Calculated properties

| formula | symmetry | system | theory | result | measured |
|---|---|---|---|---|---|
| Br1 C1 I1 N2 Sr2 | Cm | lattice parameters set to Ba2CN2BrI values | HSE06 | calculated direct gap Eg,dir 4.906 eV | - |
| Cd3 Ge2 Mg1 O8 | R-3m | - | r2SCAN | calculated direct gap Eg,dir 1.690 eV | - |
| Al3 As2 Ga1 P2 | R3m | - | PBEsol | calculated direct gap Eg,dir 1.426 eV | - |
| layered hexagonal MgMoN2 | - | +1.6% (11-20) biaxial strain | HSE06 | calculated direct gap Eg,dir 2.326 eV | - |
| Ag2 Be1 Ge1 Se4 | I-4 | - | HSE06 | calculated direct gap Eg,dir 1.735 eV; hole conductivity effective mass (directional harmonic mean) 0.376 m₀ | - |
| NaBrF2 | P63/mmc | at 16 GPa | HLE16 | calculated direct gap Eg,dir 1.635 eV | - |
| ceria (ceric oxide) | - | -0.75% axial strain in the [001] direction | M05 | calculated direct gap Eg,dir 4.557 eV | unstrained CeO2 (cubic fluorite, Fm-3m): smallest direct gap 3.27 eV (powder, UV-vis absorption) |
| ordered Mg0.75Zn0.25O | R-3m | uniaxial [1-100] strain of +1.6%, laterally clamped | HSE06 | calculated direct gap Eg,dir 5.079 eV | - |
| K1 Li2 Na1 Se2 | P4mm | - | PBEsol | calculated direct gap Eg,dir 2.208 eV | - |
| Be1 Mg1 O4 Zn2 | I-42m | - | vdW-DF3-opt2 | calculated direct gap Eg,dir 2.159 eV | - |
| rock-salt lead monosulfide | - | - | HSE06 | calculated direct gap Eg,dir 0.807 eV | smallest direct gap 0.41 eV (rocksalt, 300 K, direct) |
| MgBeZn2Te4 | R3m | -2.4% biaxial strain in the (10-10) plane, other dimensions held | HSE06 | calculated direct gap Eg,dir 2.745 eV; strain energy per atom 12.21 meV atom⁻¹; average in-plane normal stress (+ tensile, − compressive) -3.018 GPa | - |
| Al1 As2 B2 P1 | Imm2 | - | HSEsol | calculated direct gap Eg,dir 1.982 eV | - |
| Al1 As1 Ga1 Sb1 | Pmc21 | +1% (100) biaxial strain | r2SCAN | calculated direct gap Eg,dir 0.482 eV | - |
| Al4As3Sb | Pmm2 | at 3 GPa | PBEsol | calculated direct gap Eg,dir 0.713 eV | - |
| LaAg4In | F-43m | - | r2SCAN | calculated direct gap Eg,dir 0.593 eV | - |
| In1 N4 Sc2 Y1 | I-4m2 | -2.4% biaxial strain parallel to (001), zero out-of-plane strain | optB88-vdW | calculated direct gap Eg,dir 0.712 eV | - |
| silver tantalate | C2/m | - | HSE06 | calculated direct gap Eg,dir 3.287 eV | - |
| ammonium bromide | Imm2 | - | mBEEF | calculated direct gap Eg,dir 5.072 eV | - |
| aluminum(III) oxide | Cmc21 | +1% (001) biaxial strain | HSE06 | calculated direct gap Eg,dir 5.917 eV | unstrained Al2O3 (R-3c): band gap 9.0 eV |
| Cu1 Sc1 Se2 | C2/m | - | LDA | calculated direct gap Eg,dir 0.550 eV | - |
| C1 N4 Ti2 | P-3m1 | lattice parameters set to Hf2CN4 values | DD-RSH-CAM | calculated direct gap Eg,dir 2.692 eV | - |
| indium gallium zinc oxide | R3m | under an applied pressure of 4 GPa | HSE06 | calculated direct gap Eg,dir 3.066 eV | InGaZnO4 (R-3m) at ambient pressure: band gap 3.5 eV (single crystal) |
| Ba2 In1 O6 P1 | Fm-3m | - | HSE06 | calculated direct gap Eg,dir 2.304 eV | - |